DFT results

MgSrSe₂ in R3̄m, La(Sr), 1 of 7 replaced by mTASK → net spin moment of the cell 0.994 μB, largest spin moment on one atom 0.321 μB
Sc8C5 in C2/m, neutral C vacancy (site 1 of 3), 26-atom cell by LDA → density of states within about 0.4 eV of the Fermi level 0.796 states/eV per atom
YBa₂S₃ (112̄0) surface in P3̄m1, 12.5 Å thin film by r2SCAN+rVV10 → surface energy 0.93 J/m2
ilmenite-type CuVO3 in R-3, Fe substituting for V, 1 in 8 by r²SCAN → net spin moment of the cell 3 μB, largest spin moment on one atom 3.821 μB
Ga₃PtSr₃Ge₂ in P31m, v(Ge)⁰, 27-atom supercell, referenced to the pure elements by HSE (remark: doubtful: it includes the strain energy of another functional's geometry) → formation energy 0.37 eV
CrNaSe₂ in R3m by r2SCAN+rVV10 → net magnetic moment 0.75 μB/atom; vs experiment: CrNaSe2 (R-3m): saturation moment per atom 0.75 μB (single crystal, in a saturating field, 2 K, SQUID magnetometry)
CuCaSb (112̄0) surface in P6₃/mmc, 6.6 Å thin film by HSE (remark: doubtful: this k-mesh is coarse for a metal) → electron affinity 3.44 eV
Nb₃HfC₂N₂ in Cm, C(N)⁰ (next to 2 Hf and 4 Nb), 32-atom supercell, referenced to the pure elements by mBEEF (remark: doubtful: it includes the strain energy of another functional's geometry) → formation energy 1.51 eV
Sn₄Te₃Se in Pm3̄m by HISS → computed band gap 0.00 eV
Cu₂PdAgHf₂ in I4/mmm by MACE-MPA-0 (machine-learned potential) → shear modulus (Hill average) 51.03 GPa, Young's modulus (Hill average) 135.9 GPa, highest zone-centre vibration of the computed cell 160.2 cm⁻¹, energy of mixing from HfPdCu and HfAgCu in the P4/mmm structure -9.626 meV/atom, Poisson's ratio (Hill average) 0.331, longitudinal speed of sound in a polycrystal 4.175 km/s
HfPdIn in P31m, Sn substituting for In, 1 in 9 by PET-MAD-S 1.6 (machine-learned potential) → substitution energy -0.04 eV
MnCo2Sn in Fm-3m by PBEsol+DMFT → largest lasting moment of a d shell in the paramagnet 3.516 μB, largest instantaneous moment of a d shell 3.672 μB
TlSe-type InKS₂ (101) surface in I4/mcm, 12.6 Å thin film by GGA-PBEsol → ionization energy 4.67 eV
orthorhombic ZnSiN₂ in Pna2₁, Sb(Si), 1 of 8 replaced by LDA → net spin moment of the cell 0.924 μB, largest spin moment on one atom 0.158 μB
TiLaPO in P4/nmm, Se(P), 1 of 8 replaced by r²SCAN → density of states within about 0.4 eV of the Fermi level 0.459 states/eV per atom
SnS in I4/m, (100) surface, 11.1 Å film by GGA-PBEsol → computed band gap 1.10 eV; vs experiment: bulk SnS (orthorhombic, Pnma): band gap 1.1 eV (approximate)